Simulation summary

Calculations on Fe₃Ni₂ (space group C2/m, No. 12) (biaxially strained by +1.2% in the (100) plane) with CHGNet 0.3.0 (machine-learned potential) (remark: doubtful: this method may have relaxed the cell to another structure than the given one) yield an energy relative to the unstrained cell of 1.707 meV/atom and a mean in-plane stress, positive in tension of 2.079 GPa.
Calculations on tetragonal SrTiO₃ (sheared by +1.5% between the [110] and [001] axes) with PET-OMAD-S (machine-learned potential) yield an energy relative to the unstrained cell of 0.832 meV/atom and a shear stress of 1.520 GPa.
With DFT (PBEsol), we obtain for corundum-type In2O3 (space group R-3c) (-2.4% biaxial strain in the (0001) plane, other dimensions held) an energy relative to the unstrained cell of 22.02 meV/atom and a mean in-plane stress, positive in tension of -11.65 GPa.
Calculations on Fe4Co3Pd (space group Im-3m) with DFT (PBEsol) yield a lowest optical phonon at the zone centre (negative if imaginary) of -75.19 cm⁻¹.
With DFT (PBEsol), we obtain for GaAl4Sb5 (space group Imm2) (-2.25% biaxial strain in the (010) plane, other dimensions held) (remark: doubtful) an energy relative to the unstrained cell of 12.61 meV/atom.
With rev-vdW-DF2, we obtain for GeBi₂Sb₂Te₇ (space group P3m1, No. 156) a volume of 32.5 Å³ per atom.
Experiment gives WSSe (alloy, P63/mmc) an optical gap of 1.77 eV (1 layer, micro-photoluminescence peak). With GFN1-xTB (tight binding), we obtain for WSSe (space group P6̄m2, No. 187) (biaxially strained by -2.4% in the (0001) plane) a calculated smallest direct gap of 2.007 eV.
Calculations on Na₃Cl₂Br (space group I4/mmm, No. 139) (biaxially strained by +3% in the (110) plane) with DFT (PBE) yield a volume of 25.6 Å³ per atom.